First-principles data

Calculations on rhombohedral Cr3Lu2O12 (R32) with r2SCAN+U yield a volume of 18.8 Å³ per atom.

Calculations on cubic MnPd3S4 (P-43n) with DFT (r2SCAN) yield a density of 5.93 g/cm³, an energy above competing phases of 28 meV/atom, a cohesive energy of 4.02 eV/atom and a states at Fermi level of 0.07 per eV per atom.

Calculations on Lu6VSb2 (P-6) with DFT (r2SCAN) yield a formation energy of -0.47 eV per atom.

With DFT (r2SCAN), we obtain for hexagonal ordered MnAs0.5P0.5 (P-6m2) a density of 5.74 g/cm³, an energy above competing phases of 17 meV/atom, a cohesive energy of 3.66 eV/atom and a states at Fermi level of 0.44 per eV per atom.

Calculations on rhombohedral Fe4O6Y (R-3m) with r2SCAN+U yield a formation energy of -1.94 eV per atom.

Calculations on triclinic K2Mg(CO3)(HCO3)2·H2O (P1) with PBE0 yield a volume of 12.6 Å³ per atom.

With r2SCAN linear response, we obtain for rhombohedral BiCuO3 (R3c) a magnon bandwidth by linear response of 389 meV, a Curie-Weiss temperature by linear response of -668 K and a magnon speed by linear response of 133.0 km/s.

With DFT (PBE), we obtain for trigonal Ag2MnO6Te (P-31c) a density of 6.21 g/cm³, an energy above competing phases of -19 meV/atom and a cohesive energy of 3.92 eV/atom.

Calculations on hexagonal Al2Pd6Si (P-62m) with the learned potential PET-MAD, at its own relaxed structure and not DFT's yield a volume by a learned potential of 14.42 Å³ per atom, a formation energy by a learned potential of -0.773 eV per atom and an energy above rivals by a learned potential of 17 meV per atom.

With r2SCAN+U, we obtain for monoclinic Cl3CrCs (C2/c) a magnetic moment of 0.00 μB per atom.

Calculations on tetragonal Co7Fe8Rh3 (P4/mbm) with DFT (r2SCAN) yield a volume of 12.0 Å³ per atom.

With r2SCAN+U, we obtain for monoclinic Cr7Na8O16W (P2/m) a density of 4.95 g/cm³ and an energy above competing phases of 33 meV/atom.

Calculations on tetragonal AlPS4 (I-4) with r2SCAN+rVV10 yield a magnetic moment of 0.00 μB per atom.

Calculations on trigonal CrCsFeO4 (P31c) with DFT (PBE) yield a volume of 18.8 Å³ per atom.

With r2SCAN+rVV10, we obtain for monoclinic Ga2I8Pt (C2/m) a formation energy of -0.43 eV per atom.

With r2SCAN+U, we obtain for rhombohedral Ca2NiO6U (R3) a density of 6.05 g/cm³ and an energy above competing phases of 83 meV/atom.

Calculations on orthorhombic Mn2O4Pb (C2221) with r2SCAN+U+rVV10 yield a density of 7.40 g/cm³ and an energy above competing phases of 63 meV/atom.

With r2SCAN+rVV10, we obtain for ThSe2 (P-62m) a volume of 25.3 Å³ per atom. Experimentally, ThSe2 (Pnma) has a volume of 25.41 Å³/atom (diffraction).

Calculations on triclinic AsHO3 (P-1) with r2SCAN+rVV10 yield a magnetic moment of 0.00 μB per atom.

Calculations on rhombohedral B2Hf3Ni4Os3 (R3m) with DFT (r2SCAN) yield a volume of 13.4 Å³ per atom.

Calculations on NaCu4GaO4 (I41/a) with DFT (r2SCAN) yield a formation energy of -0.98 eV per atom.

With DFT (r2SCAN), we obtain for Rh2HfIn (Fm-3m) a calculated band gap of 0.00 eV.

Calculations on SrCrO3 (P3121) with r2SCAN+U yield a volume of 11.2 Å³ per atom.

Calculations on orthorhombic Cl6Co2Cr (Pnnm) with r2SCAN+U+rVV10 yield a largest altermagnetic splitting of 0.27 eV and a mean altermagnetic splitting of 0.114 eV.

Calculations on orthorhombic BaCu2S4Sn (Ama2) with r2SCAN+rVV10 yield a magnetic moment of 0.00 μB per atom.

Calculations on tetragonal Ba2F2Fe2OS2 (I4/mmm) with DFT (r2SCAN) yield a density of 5.17 g/cm³.

Calculations on trigonal Ba2CoO6Ti (P-3m1) with r2SCAN+U yield a magnetic moment of 0.00 μB per atom.

Calculations on orthorhombic GdLaRhTe3 (Cmcm) with DFT (r2SCAN) yield a volume of 28.4 Å³ per atom.

With DFT (r2SCAN), we obtain for monoclinic Gd2P4Y3 (C2/m) a density of 5.17 g/cm³, an energy above competing phases of 23 meV/atom, a cohesive energy of 5.39 eV/atom and a states at Fermi level of 0.24 per eV per atom.

Calculations on Heusler Co2SnZr (Fm-3m) with DFT (PBE) yield a density of 8.75 g/cm³, an energy above competing phases of 1 meV/atom, a cohesive energy of 5.24 eV/atom and a states at Fermi level of 0.22 per eV per atom. Measurements on it find a density of 8.99 g/cm³ (AlCu2Mn type, X-ray density).

With DFT (r2SCAN), we obtain for orthorhombic AcO4Ta (Cmc21) a magnetic moment of 0.00 μB per atom.

Calculations on tetragonal Cl2Cs3I (P4/mmm) with r2SCAN+rVV10 yield a magnetic moment of 0.00 μB per atom.